DFT results

TiWB2 [No. 38] was studied in DFT (PBEsol), where its volume per atom equals 10.1 A^3/atom.
Within r²SCAN+SOC, MgZrN2 [No. 141] is found to have a volume per atom of 11.4 A^3/atom.
Sc3Ag3TeSe5 [No. 157] was studied in PET-MAD-S 1.6+D3(BJ) (machine-learned potential), where its volume per atom equals 22.2 A^3/atom.
Cd2HgSSe2 [No. 36] was studied in DFT (PBEsol), where its volume per atom equals 27.2 A^3/atom.
Sr2Ag [No. 140] was studied in r2SCAN meta-GGA, where its volume per atom equals 38.2 A^3/atom.
LaPd2GaGe [No. 129] was studied in r²SCAN+rVV10, where its volume per atom equals 19.2 A^3/atom.
Within r²SCAN+rVV10, Rh4Ni [No. 139] is found to have a volume per atom of 13.0 A^3/atom.
Within PET-OMat-S (machine-learned potential), MnFePt3Ni3 [No. 47] is found to have a volume per atom of 13.2 A^3/atom.
Within PET-OMat-S (machine-learned potential), Y2NiGe [P21/m] is found to have a volume per atom of 21.8 A^3/atom.
Within HSE06 hybrid DFT, Al2BNAsP [Cm] is found to have a volume per atom of 14.5 A^3/atom.
hafnium zirconate [No. 88] was studied in r2SCAN meta-GGA, where its volume per atom equals 11.1 A^3/atom.
Within r2SCAN meta-GGA, AlPTe2Se2 [No. 1] is found to have a volume per atom of 30.6 A^3/atom.
La2CoCuO6 [No. 148] was studied in SevenNet-l3i5 (machine-learned potential), where its volume per atom equals 11.9 A^3/atom.
MgBeCdSe3 [No. 9] was studied in r2SCAN meta-GGA, where its volume per atom equals 23.5 A^3/atom.
1T-TiS2 [P-3m1] was studied in optPBE-vdW, where its volume per atom equals 19.9 A^3/atom. When TiS2 (P-3m1) is measured, the volume is 18.96 Å³/atom (diffraction).
LaNi3Si2 [No. 194] was studied in r2SCAN meta-GGA, where its volume per atom equals 15.4 A^3/atom.